Calculated properties

According to PBEsol, Ni2BiSbP2 in No. 4 has a volume of 16.9 A^3/atom.
Experiment gives SnI2O6F2 (P21) a volume of 14.82 Å³/atom (293 K, diffraction). At the HSE06+D3 level, SnI2O6F2 in No. 4 shows a volume of 14.9 A^3/atom.
When Bi (R-3m) is measured, the volume is 35.07 Å³/atom (78 K, diffraction). According to GAM, Bi in P63/mmc (remark: doubtful: it relaxed to a cell whose proportions differ from the given one's by over 8%) has a volume of 50.8 A^3/atom.
In experiments on YSb (Fm-3m), the volume is 29.28 Å³/atom (diffraction). At the PBEsol level, B1 yttrium antimonide (remark: doubtful) shows a volume of 28.6 A^3/atom.
According to r²SCAN, NbPdZn2 in P4/mmm has a volume of 14.9 A^3/atom.
According to PBEsol, Ba2PbBr3I3 in No. 189 has a volume of 33.9 A^3/atom.
At the PBEsol level, MgNi5P2 in No. 71 shows a volume of 12.0 A^3/atom.
At the PBEsol level, HfTi6Sn4 in No. 166 shows a volume of 18.6 A^3/atom.
At the r²SCAN level, Sc4Pd2AuGa in No. 166 shows a volume of 18.5 A^3/atom.
According to MACE-MPA-0 (machine-learned potential), MnSn4Se5 in No. 79 has a volume of 26.3 A^3/atom.
At the MACE-MPA-0 (machine-learned potential) level, Sr4TaSbN2O6 in Amm2 shows a volume of 15.2 A^3/atom.
Experiment gives Y2OS2 (P21/c) a volume of 19.20 Å³/atom (293 K, diffraction). According to r²SCAN, Y2OS2 in No. 14 has a volume of 19.3 A^3/atom.
According to MACE-MPA-0 (machine-learned potential), TbOCl (terbium oxychloride) in No. 129 has a volume of 17.2 A^3/atom.
At the HSE06 level, In5Sb2PS3 in No. 25 shows a volume of 31.4 A^3/atom.
At the MACE-MPA-0 (machine-learned potential) level, LiMgSc8Ag2Zn4 in No. 10 shows a volume of 19.8 A^3/atom.
In experiments on Ba2Ta15O32 (R-3), the volume is 12.61 Å³/atom (diffraction). According to MACE-MPA-0 (machine-learned potential), Ba2Ta15O32 in No. 148 has a volume of 13.1 A^3/atom.